Calculated properties

We ran SevenNet-l3i5 (machine-learned potential) on TaNbC2 [P4/mmm] (+0.75% biaxial strain in the (110) plane) and found that its cell volume per atom is 11 Å3/atom.
We ran PET-OMAD-S (machine-learned potential) on MgZn7O8 [C2/m] and found that its cell volume per atom is 10 Å3/atom.
We ran r²SCAN on B3 MgS and found that its cell volume per atom is 23 Å3/atom. As measured, MgS (Fm-3m) has a volume of 17.61 Å³/atom (diffraction).
We ran MACE-MPA-0 (machine-learned potential) on PdCoSi2 [Pmn21] and found that its cell volume per atom is 13 Å3/atom.
When ZrOSe [P213] is calculated with PBE, the cell volume per atom is 17 Å3/atom.
When SrHgPBr [Pmm2] (+2% uniaxial strain along [001]) is calculated with r²SCAN, the cell volume per atom is 31 Å3/atom.
We ran PBE+D3(BJ) on WMoSe2Te2 [P-6m2] and found that its cell volume per atom is 22 Å3/atom.
We ran PET-OMAD-S (machine-learned potential) on Ir2Cu3Al3 [P-6m2] (at 4 GPa) and found that its cell volume per atom is 14 Å3/atom.
We ran PBE on MgZnO2 [R-3m] (R-3m order with 38% unlike pairs) and found that its cell volume per atom is 10 Å3/atom.
When RuNiSi2 [P21] (-1.6% uniaxial strain along [001]) is calculated with MACE-MPA-0+D3(BJ) (machine-learned potential), the cell volume per atom is 12 Å3/atom.
When lonsdaleite (C) is calculated with PBEsol+D3, the cell volume per atom is 6 Å3/atom. When it is measured, the volume is 5.56 Å³/atom (diffraction).
We ran GFN1-xTB (tight binding) on InGa4AlN6 [Cm] (-2% biaxial strain in the (010) plane) and found that its cell volume per atom is 13 Å3/atom.
When LuYZrTa [Pmm2] (at 2 GPa) is calculated with r²SCAN, the cell volume per atom is 24 Å3/atom.
We ran PBE+D4 on InGaAs2 [R-3m] (-0.8% biaxial strain in the (0001) plane) and found that its cell volume per atom is 21 Å3/atom.
When Ti3V2Ge3 [P63/mcm] (+1.6% uniaxial strain along [0001]) is calculated with r²SCAN, the cell volume per atom is 15 Å3/atom.
When Cr3AlB4 [Pmmm] (+1.5% uniaxial strain along [010]) is calculated with SevenNet-l3i5 (machine-learned potential), the cell volume per atom is 9 Å3/atom. In the lab, unstrained Cr3AlB4 (Pmmm) shows a volume of 8.83 Å³/atom (diffraction).